First-principles data

1. tetragonal InAl₂PAs₂ (100) surface (I4̄m2, tetragonal), 4.1 Å film: LDA IP 5.47 eV
2. L12 Ni3Fe (Pm-3m), (111) surface, 8.1 Å film: PBE (remark: doubtful) spin polarisation near the Fermi level -63.37 %
3. monoclinic Ga₂Al₂SiO₈ (001) surface (C2/m, monoclinic), 7.5 Å film: MACE-MPA-0+D3(BJ) (machine-learned potential) surface formation energy 1.57 J/m^2
4. monoclinic SnSiGe₂S₈ (C2, monoclinic): PBEsol electron effective mass 0.43 m_e
5. MgCl2 (Pmma), sheet, 3 layers: HSE06 E_vac − E_CBM 2.67 eV
6. rhombohedral Ir₄SiGe₃ (R3, rhombohedral), substitutional Al impurity at the Si site, 1 in 4: r2SCAN (remark: doubtful: the average over energy may be far from the value at the Fermi level itself, and can even change the other way) N(E) within ~0.4 eV of EF 0.234 states/eV per atom
7. FeCoB2 (Amm2), (010) surface, 7.2 Å film: PBE workfunction 4.76 eV
8. wurtzite magnesia (P6₃mc, hexagonal), substitutional In impurity at the Mg site, 1 in 18: TPSS (remark: doubtful: it includes the strain energy of another functional's geometry) ΔE_sub 4.08 eV
9. orthorhombic NbVN₂ (Pmm2, orthorhombic): r2SCAN N(E) within ~0.4 eV of EF 0.144 states/eV per atom
10. cubic K2CrF6 (Fm-3m): PBEsol calculated density 2.989 g/cm3, average nearest-neighbor distance ⟨dNN⟩ 2.064 Å, lattice parameter a 8.157 Å, average distance from K to its 12 nearest neighbors 2.892 Å [experimental value: a = 8.104 Å (cubic)]
11. rutile ruthenium(IV) oxide (100) surface, 4.5 Å film: PBE calculated band gap Eg 0.00 eV [experimental value: bulk RuO2 (P42/mnm): band gap 0 eV (a metal, no gap)]
12. monoclinic Hf₂ZrS₂Se₄ (Cm, monoclinic), substitutional As impurity at the Se site (site 4 of 4), 1 in 12: r2SCAN+D3(BJ) ΔE_sub 2.41 eV
13. orthorhombic IrSbTe (010) surface (Pca2₁, orthorhombic), 12.8 Å film: r2SCAN (remark: doubtful: it includes the strain energy of another functional's geometry) surface formation energy 0.84 J/m^2
14. GeSi5C6 (P3m1), P substituting for C (site 6 of 6), 1 in 24: PBE ΔE_sub 2.38 eV
15. Sb2STe2 (C2/m), (010) surface, 8.3 Å film: PBE E_vac − E_CBM 3.95 eV
16. orthorhombic CsCNS (100) surface (Pnma, orthorhombic), 8.2 Å film: PBE IP 5.43 eV
17. InTe (indium monotelluride), substitutional Sb impurity at the Te site in a sheet, 1 in 18: HSE06 E_vac − E_CBM 4.97 eV
18. tetragonal Pb₄SnSe₅ (110) surface (I4/mmm, tetragonal), 12.1 Å film: PBEsol E_vac − E_CBM 3.67 eV
19. ZrO₂ (zirconium dioxide), (010) surface slab, about 8 Å thick, with Hf for the outermost Zr: LDA E_vac − E_CBM 1.69 eV
20. orthorhombic TiTa₂NbAl₁₂ (Pmmm, orthorhombic), neutral Al-on-Ta antisite, 32-atom cell, from the pure elements: PBE E_f 2.15 eV
21. Cd4Te3S (P-43m): Stillinger-Weber (force field) K0 46 GPa
22. tetragonal SnSiO₄ (100) surface (P4̄2₁m, tetragonal), 6.8 Å film: RPBE IP 7.41 eV
23. BiBr3 (C2/m), sheet, 2 layers: LDA E_vac − E_CBM 4.27 eV
24. trigonal Cu₂GaAlO₄ (112̄0) surface (P3̄m1, trigonal), 7.4 Å film: HSE06 calculated band gap Eg 2.29 eV [experimental value: bulk CuAl0.5Ga0.5O2 (alloy, R-3m): band gap 2.84 eV (optical absorption)]
25. HfO₂ (hafnia), (001) surface slab, about 8 Å thick, with Se for the outermost O: PBEsol IP 5.81 eV
26. orthorhombic GeZrO₄ (Cmmm, orthorhombic): PBEsol average volume per atom 11.1 Å3/atom [experimental value: GeZrO4 (I41/a): volume 10.41 Å³/atom (diffraction)]
27. rhombohedral Cs₃RbBr₂I₂ (101̄0) surface (R3̄m, rhombohedral), 4.5 Å film: PBEsol IP 3.18 eV
28. HP3-silicon disulfide (110) surface, 5.7 Å film: PBEsol IP 6.32 eV
29. rhombohedral InAlCTe (112̄0) surface (R3m, rhombohedral), 3.9 Å film: PET-MAD-S 1.6 (machine-learned potential) surface formation energy 0.59 J/m^2
30. tetragonal silver indium diselenide (110) surface, 12.9 Å film: r2SCAN surface formation energy 0.35 J/m^2
31. α-MoSi2 (I4/mmm), (110) surface, 13.5 Å film: vdW-DF-C09 workfunction 4.18 eV [experimental value: MoSi2 (I4/mmm): work function 4.73 eV]
32. orthorhombic Si₂CGe (Pmn2₁, orthorhombic): PBE+D3 N(E) within ~0.2 eV of EF 0.173 states/eV per atom